Simulation summary

| compound | symmetry | case | theory | remark | theoretical energy gap [eV] | measured |
|---|---|---|---|---|---|---|
| I$_{2}$Pb | No. 62 | - | DD-RSH-CAM | - | 3.16 | I2Pb (P-3m1): band gap = 2.55 eV (a direct gap, at about 4 K, from the exciton series) |
| Ag$_{2}$InS$_{4}$Sc | No. 82 | - | DFT (r2SCAN) | - | 1.93 | - |
| gamma-InSe | - | uniaxial strain ε = -2% along [1$\bar{1}$00] | rVV10 | doubtful: the gap is so narrow that the bands may be crossed or inverted | 0.05 | unstrained InSe (layered bulk crystal, polytype not specified, R3m): band gap = 1.35 eV (optical transmission) |
| ClFRb$_{2}$ | No. 166 | - | M06-2X | - | 8.00 | - |
| I$_{3}$Rb$_{2}$Tl | No. 71 | biaxial ε$_{∥}$ = -0.75%, (001) plane | DFT (LDA) | - | 3.06 | - |
| PbTe | P63/mmc | -1.6% uniaxial strain along [11-20] | PBEsol0 | - | 0.81 | unstrained PbTe (phase not stated): band gap = 0.32 eV (300 K, conduction band minimum at L) |
| Ca3SnSe4 | Cmmm | - | DFT (LDA) | - | 1.73 | - |
| Ti2Ru3Al | P4/mmm | +3.6% biaxial strain in the (001) plane, other dimensions held | hybrid DFT (HSE06) | - | 0.00 | - |